Calculated properties

Cu$_2$SiSe$_3$ (space group Cc, no. 9) | r²SCAN | mean atomic volume 20.7 Å³ per atom
C$_{18}$H$_{12}$N$_4$ (space group P-1, no. 2), +1.5% biaxial strain in the (001) plane | r2SCAN+D3(BJ) | mean atomic volume 10.7 Å³ per atom; vs measured: unstrained C18H12N4 (P-1): volume = 11.19 Å³/atom (295 K, diffraction)
Ni$_2$AgRu$_4$ intermetallic (space group Imm2, no. 44) | SevenNet-0 (machine-learned potential) | mean atomic volume 13.9 Å³ per atom
Ru3Cu (space group Pmm2) | GGA-PBEsol | mean atomic volume 13.0 Å³ per atom
NiGe (nickel germanide) (space group P2$_1$3, no. 198) | r²SCAN | mean atomic volume 12.7 Å³ per atom; vs measured: NiGe (Pnma): volume = 13.40 Å³/atom (diffraction)
In6S7 (space group P21/m), -1.6% uniaxial strain along [010] | PET-MAD-S 1.6 (machine-learned potential) | mean atomic volume 23.2 Å³ per atom; vs measured: unstrained In6S7 (P21/m): volume = 22.86 Å³/atom (diffraction)
C$_{10}$H$_6$N$_4$O$_4$ (space group Fmmm, no. 69), at 1 GPa | r2SCAN+D3(BJ) | mean atomic volume 9.0 Å³ per atom; vs measured: C10H6N4O4 (Fmmm) at ambient pressure: volume = 9.86 Å³/atom (293 K, diffraction)
ordered In$_{0.75}$Al$_{0.25}$Sb (space group Cm, no. 8) | PET-OMat-S+D3(BJ) (machine-learned potential) | mean atomic volume 33.5 Å³ per atom